First-principles data

According to PBEsol, a dilute solid solution of zirconium in aluminum at 550 °C has an exchange barrier of 1.04 eV and an attempt frequency of 5.48 THz. According to r2SCAN+rVV10, the indium tin fluoride InSnF₇ (P1̄) has a net moment of 0.0 μB per atom. According to r2SCAN, the (201) facet of lanthanum nickel nitride La₄NiN (C2/m) (no spin) has a surface energy of 0.7 J/m². According to r2SCAN+rVV10, KLi₂O₃H₃ (P2₁/m) has a density of 2.09 g/cm³, an energy above competing phases of -30 meV/atom and a cohesive energy of 3.82 eV/atom. When ThTe2I2 (C2/m) is measured, the volume is 39.44 Å³/atom (diffraction). At the r2SCAN+rVV10 level, ThTe₂I₂ (C2/m) shows a volume of 40 Å³ per atom. At the r2SCAN level, Rb4GeO4 (C2/c) shows a density of 4.18 g/cm³, an energy above competing phases of -54 meV/atom and a cohesive energy of 3.79 eV/atom. According to r2SCAN, the (100) facet of NaCl-type vanadium monohydride has a surface energy of 1.7 J/m². According to r2SCAN+rVV10, the Ra-Zn-Bi compound Ra₂ZnBi₂ (Ibam) has a volume of 40 Å³ per atom. At the VASP (PBE) level, 4 µm of 4H-SiC, doped to 2e15 cm⁻³ shows a breakdown voltage of 669 V, an electrons' drift velocity at breakdown of 0.881 10⁷ cm/s and a holes' ionisation threshold of 3.27 eV. According to PBE, the (111) facet of full-Heusler SnZrNi₂ (no spin) has a work function of 4.6 eV. At the r2SCAN+rVV10 level, TlMgCl₃ (thallium magnesium chloride) (P6₃/mmc) shows a density of 4.48 g/cm³, an energy above competing phases of 26 meV/atom and a cohesive energy of 3.45 eV/atom. According to HSE06, the vanadium molybdenum oxide V₂Mo₂O₁₁ (Imm2) has a calculated band gap of 2.8 eV. At the DFT code (r2SCAN) level, Be-doped (10^17.3 cm⁻³) InAs alloyed with 47% GaAs and grown at 500 °C with an anion share of 0.65 (remark: an upper limit) shows a log10 of the compensating charge per cm³ of 12. At the r2SCAN level, ZrTa3C4 (R-3m) shows a net moment of 0.0 μB per atom. According to VASP (PBE), F/Si(111) at +0.45% strain (remark: counted from the hydrogen-terminated face) has an added surface stress of -0.384 N/m. At the rev-vdW-DF2 level, TmTe₃ (thulium tritelluride) (Cmcm) shows an energy of formation of -0.9 eV per atom. According to PBE, the osmium platinum boride OsPt₂B₂ (P6₃/mmc) has a volume of 12 Å³ per atom. According to Quantum ESPRESSO (PBE, charged gate), Br|Si2|CH3 at +2% strain with 12×10¹² electrons per cm² has a Stark shift of the gap of 26 meV, a gate voltage of 0.957 V and a capacitance-equivalent thickness of 1.43 nm. According to r2SCAN+rVV10, the cesium potassium sulfide CsKS₃ (Cmc2₁) has a net moment of 0.0 μB per atom. According to r2SCAN, the lutetium scandium aluminum oxide LuScAl₂O₆ (Pmn2₁) has a net moment of 0.0 μB per atom. At the r2SCAN+rVV10 level, the Th-Ir-Sn compound ThIrSn₃ (I4mm) shows a volume of 24 Å³ per atom. According to r2SCAN+rVV10, the cadmium iodide Cd₂I₃ (P3̄m1) has a volume of 36 Å³ per atom. According to r2SCAN, the potassium europium oxide KEuO₂ (R3̄m) (remark: the magnetic order is undecided) has a net moment of 1.5 μB per atom. According to PBEsol ΔSCF, scaled to measurement, CaPF₆Cl (P1̄) has an energy of Ce³⁺'s lowest 4f-5d absorption of 4.22 eV and an energy of Ce³⁺'s 5d-4f emission of 4.08 eV. At the r2SCAN+rVV10 level, the lead mercury fluoride PbHgF₆ (R3̄) shows a mean electron mass of 0.51 electron masses. At the r2SCAN level, the potassium copper niobium sulfide KCu₂NbS₄ (Ama2) shows a volume of 24 Å³ per atom. According to r2SCAN+D4, AgSb₂Te₄ (R3m) has a volume of 30 Å³ per atom. According to r2SCAN+rVV10, the Ta-Bi compound Ta₉Bi (C2/m) (no spin) has a volume of 19 Å³ per atom. At the r2SCAN level, CrNiSi2 (P21) shows a density of 6.05 g/cm³, a cohesive energy of 4.66 eV/atom and a states at Fermi level of 0.276 per eV per atom. According to PBE, the H₃CO–Si–O–Si(O)–Br dimer under +1% strain has a strain and crowding energy of 0.56 eV per dimer. According to r2SCAN+rVV10, the (100) facet of lanthanum tin antimonide La₄Sn₃Sb₈ (C2/m) has a work function of 4.6 eV. At the DD-RSH-CAM level, the calcium magnesium chloride CaMg₂Cl₆ (P3̄1m) shows a calculated excess of the least direct gap over the band gap by DD-RSH-CAM of 0.00 eV.